Crystal & Symmetry & Method & Remark & Result & observed \\
\hline
orthorhombic AsSZr & No. 71 & r2SCAN meta-GGA & - & unscreened free-electron (Drude) plasma energy 1.75 eV; lowest principal unscreened plasma frequency 0.90 eV; first (lowest) plasmon energy 20.23 eV; total solar absorptance of an opaque surface 56 %; visible light transmittance of a 10 nm film 27 %; hyperbolic bandwidth 0.20 eV & - \\
orthorhombic H5LaMg & No. 63 & r2SCAN meta-GGA & - & density of states effective mass for electrons 0.86 m_e; effective density of states in the conduction band at 300 K 2e+19 per cm³; energy offset of the second conduction band from the first 0.73 eV; hole effective mass 0.63 m_e; density-of-states mass m_d* for holes 1.0 m_e; valence band effective density of states N_v at 300 K 2.5e+19 per cm³ & - \\
tetragonal Bi4CsF13 & No. 82 & r²SCAN + SOC & - & valence-band spin splitting 14 meV; spin-orbit-induced spin splitting in the conduction band 11 meV & - \\
tetragonal FeIr4Ru4 & No. 139 & r2SCAN meta-GGA & - & interband imaginary permittivity ε″ at 3 eV 24; interband imaginary permittivity ε″ at 5 eV 6.6 & - \\
orthorhombic Ca2Ni3Sn5 & No. 72 & r2SCAN meta-GGA & - & ρλ along the worst axis 23.3 ×10⁻¹⁶ Ω m² & - \\
monoclinic AgF9O2W2 & No. 13 & r²SCAN+rVV10 & - & shortest W–O bond length 1.68 angstrom; shortest W–F bond length 1.86 angstrom; shortest Ag–F bond length 2.54 angstrom & - \\
tetragonal Ca4OPSb & No. 107 & r2SCAN meta-GGA & - & second-order elastic constant C11 119 GPa; second-order elastic constant C12 29.7 GPa; second-order elastic constant C13 27.5 GPa; second-order elastic constant C33 95.7 GPa; second-order elastic constant C44 37.0 GPa; second-order elastic constant C66 43.6 GPa & - \\
orthorhombic Mo5Nb6Ti & No. 65 & r2SCAN meta-GGA & - & Ti 3d projected DOS at the Fermi level (states/eV per Ti atom) 1.79; Nb 4d projected DOS at the Fermi level (states/eV per Nb atom) 0.71; Mo 4d projected DOS at the Fermi level (states/eV per Mo atom) 0.66 & - \\
monoclinic Br2ClPZn3 & No. 6 & r²SCAN+rVV10 & - & zinc 3d occupation number per atom 10; VBM-referenced center of mass of the occupied Zn 3d partial DOS -6.67 eV; phosphorus 3p occupation number per atom 4.7; VBM-referenced center of mass of the occupied P 3p partial DOS -2.01 eV; bromine 4p occupation number per atom 5.6; VBM-referenced center of mass of the occupied Br 4p partial DOS -3.45 eV & - \\
triclinic C12H10Cl2N2O6 & No. 2 & r²SCAN+rVV10 & - & average volume per atom 10 A^3/atom & volume = 9.96 Å³/atom (90 K, diffraction) \\
hexagonal LaLiTe & No. 187 & r²SCAN+rVV10 & - & lanthanum 5d occupation number per atom 2.5; E_F-referenced center of mass of the occupied La 5d partial DOS -2.39 eV; lanthanum 4f occupation number per atom 0.1; E_F-referenced center of mass of the occupied La 4f partial DOS -2.63 eV; tellurium 5s occupation number per atom 1.6; E_F-referenced center of mass of the occupied Te 5s partial DOS -12.88 eV & - \\
tetragonal strontium copper tetrasilicate (SrCuSi4O10) & No. 130 & r2SCAN meta-GGA & - & m_h* (ab plane) 28 m_e & - \\
La5Sb2 & C2/c & r²SCAN+rVV10 & - & average atomic basin volume of lanthanum from Bader analysis 32.3 Å3; average atomic basin volume of antimony from Bader analysis 39.9 Å3 & - \\
Pt8Al2Sb & C2/m & r2SCAN meta-GGA & metallic, and in good metals electrons carry most of the heat & ratio of bulk to shear moduli (K/G) 4.37; longitudinal wave velocity 3.81 km/s; S-wave velocity V_S 1.60 km/s; Debye-averaged speed of sound 1.80 km/s; θ_D 214 K; κ_ph,min 0.62 W m-1 K-1 & - \\
trigonal CsF6HgRb & No. 156 & r2SCAN meta-GGA & - & maximum integrated spin magnetization within an atomic sphere 0.57 Bohr magnetons & - \\
Cs2RbCrH6 & Fm-3m & r2SCAN meta-GGA & - & average spin moment m_s per Cr site including the moments it induces 3 Bohr magnetons & - \\
Ba3(BO3)2 & C2/m & r²SCAN shifted to the HSE06 gap & - & refractive index at 589 nm at 11° to the c axis 1.74; index of refraction along b at a wavelength of 589 nm 1.79; index of refraction at 17° to the a-axis for a wavelength of 589 nm 1.81 & Ba3(BO3)2 (phase not stated): refractive index = 1.768 (at 589 nm, greatest principal value) \\
orthorhombic BeO4RbV & No. 33 & r2SCAN meta-GGA & - & magnitude of the Be quadrupole coupling constant 0.088 MHz; highest-frequency Be NQR line 0.047 MHz; V-site V_zz 0.63 ×10²¹ V/m²; (V_xx − V_yy)/V_zz at the V site 0.97; magnitude of the V quadrupole coupling constant 0.797 MHz; highest-frequency V NQR line 0.154 MHz & - \\
triclinic CoO24P6Ti3V2 & No. 1 & r²SCAN+U & - & phosphorus 3p occupation number per atom 1.0; VBM-referenced center of mass of the occupied P 3p partial DOS -7.45 eV; oxygen 2p occupation number per atom 5.0; VBM-referenced center of mass of the occupied O 2p partial DOS -5.23 eV & - \\
triclinic iron fluorosulfate (Fe(SO4)F) & No. 2 & r²SCAN+U & - & density of states effective mass for electrons 20 m_e; effective density of states in the conduction band at 300 K 2.3e+21 per cm³; energy difference from the first conduction band to the next with the same spin 0.00 eV; hole effective mass 4.6 m_e; density-of-states mass m_d* for holes 4.5 m_e; valence band effective density of states N_v at 300 K 2.4e+20 per cm³ & - \\
tetragonal Ge4Ir3MnSr2 & No. 115 & r2SCAN meta-GGA & - & shortest Ir–Ge bond length 2.49 angstrom; shortest Mn–Ge bond length 2.55 angstrom; shortest Sr–Ge bond length 3.28 angstrom & - \\
tetragonal AlCo6Si & No. 123 & r2SCAN meta-GGA & - & unscreened free-electron (Drude) plasma energy 6.01 eV; lowest principal unscreened plasma frequency 5.79 eV; first (lowest) plasmon energy 18.42 eV; localized surface plasmon resonance quality factor −ε_1/ε_2 at 633 nm 0.22; total solar absorptance of an opaque surface 38 %; visible light transmittance of a 10 nm film 23 % & - \\
K2MnInBr6 & P-1 & r²SCAN+U+rVV10 & - & formation energy relative to the convex hull 59 meV/atom; density ρ 3.88 g/cm^3 & - \\
tetragonal CaY4Zn5 & No. 123 & r2SCAN meta-GGA & - & average volume per atom 23 A^3/atom & - \\
Ca2Ag2Si & C2/c & r2SCAN meta-GGA & - & Ca-site V_zz -0.92 ×10²¹ V/m²; (V_xx − V_yy)/V_zz at the Ca site 0.68; magnitude of the Ca quadrupole coupling constant 0.909 MHz; highest-frequency Ca NQR line 0.185 MHz; Ag-site V_zz 18.7 ×10²¹ V/m²; (V_xx − V_yy)/V_zz at the Ag site 0.15 & - \\
orthorhombic PTaTi & No. 62 & r2SCAN meta-GGA & - & second-order elastic constant C11 328 GPa; second-order elastic constant C12 143 GPa; second-order elastic constant C13 96.1 GPa; second-order elastic constant C22 300 GPa; second-order elastic constant C23 137 GPa; second-order elastic constant C33 367 GPa & - \\
triclinic copper(II) tantalate (CuTa2O6) & No. 2 & r2SCAN meta-GGA & - & second-order elastic constant C11 269 GPa; second-order elastic constant C12 91.4 GPa; second-order elastic constant C13 68.6 GPa; second-order elastic constant C22 225 GPa; second-order elastic constant C23 90.8 GPa; second-order elastic constant C33 182 GPa & - \\
tetragonal Si2Ti3 & No. 127 & r2SCAN meta-GGA & - & average atomic basin volume of titanium from Bader analysis 11.6 Å3; average atomic basin volume of silicon from Bader analysis 20.4 Å3 & - \\
tetragonal IrRuSn2Sr & No. 129 & r2SCAN meta-GGA & - & bulk modulus B 108 GPa & - \\
orthorhombic CuInSe3Ti & No. 63 & r2SCAN meta-GGA & - & formation energy from the elements -0.8 eV/atom & - \\
orthorhombic Hf5Zn6Zr & No. 71 & r2SCAN meta-GGA & - & Fermi-level density of states g(E_F) in the presence of SOC 0.22 per eV per atom; cohesion energy calculated with SO coupling 3.96 eV/atom & - \\
triclinic F5O7V4 & No. 1 & r²SCAN+U shifted to the HSE06 gap & - & refractive index extrapolated to infinite wavelength 2.13; ε_∞ 4.52; index of refraction n for 589 nm light 2.30; birefringence in the long-wavelength limit 0.304; Δn at 589 nm 0.488; photon energy hν at the 1 per micron onset of direct absorption 2.71 eV & - \\